Calculated properties

PET-OMAD-S (machine-learned potential) gives Mo3TiCN3 (P3m1) a mean atomic volume of 9.8 Å³/atom. PBEsol predicts that Hf2ZnMgO6 (R3) (-0.5% biaxial strain in the (11-20) plane) has a mean atomic volume of 11.3 Å³/atom. PBEsol gives SnSi2Ge3 (I-4m2) (+3% biaxial strain in the (001) plane) a mean atomic volume of 24.2 Å³/atom. PBE predicts that MgZn2O3 (P3m1) (at 16 GPa) has a mean atomic volume of 11.2 Å³/atom. PET-MAD-S 1.6 (machine-learned potential) predicts that Pt2GeSi (Pmc2_1) has a mean atomic volume of 15.8 Å³/atom. Experiment gives NaNO3 (R-3c) a volume of 12.48 Å³/atom (293 K, diffraction). PBEsol gives nitratine (NaNO3) (R-3c) a mean atomic volume of 12.4 Å³/atom. PET-OMat-S (machine-learned potential) gives MoSiC2 (P6_3mc) a mean atomic volume of 11.6 Å³/atom. PBE+D3(BJ) gives SnGeSe4 (P2/m) a mean atomic volume of 23.7 Å³/atom. In experiments on CdSe (P63mc), the volume is 28.05 Å³/atom (diffraction). PBEsol predicts that cubic CdSe (F-43m) has a mean atomic volume of 28.0 Å³/atom. LDA predicts that Al8Co2MgCa (Cmmm) (+1% biaxial strain in the (001) plane) has a mean atomic volume of 17.1 Å³/atom. PET-OMAD-S (machine-learned potential) gives NbTaC2 (P-6m2) a mean atomic volume of 10.9 Å³/atom. PBE+D3(BJ) predicts that Sn3HfSe8 (P-3m1) has a mean atomic volume of 25.3 Å³/atom. SevenNet-l3i5 (machine-learned potential) gives MgCd2CoO4 (Cm) a mean atomic volume of 14.7 Å³/atom. MACE-MPA-0 (machine-learned potential) predicts that Co2NiSi6 (Immm) has a mean atomic volume of 13.1 Å³/atom. PBEsol predicts that Nb2BiKO6 (P4/mmm) has a mean atomic volume of 13.2 Å³/atom. SevenNet-l3i5 (machine-learned potential) predicts that BiCd4YO4 (P4/mmm) has a mean atomic volume of 19.4 Å³/atom.